Benchmark for NaSb3F10 (P63)

### Lattice constant c
| source | value | notes |
|---|---|---|
| GGA-PBE | 8.112 Å | calculated |
| expt. | 7.6 Å | diffraction |

### Volume
| source | value | notes |
|---|---|---|
| rev-vdW-DF2 | 15.97 Å³/atom | calculated |
| r²SCAN | 15.99 Å³/atom | calculated |
| expt. | 16.14 Å³/atom | diffraction |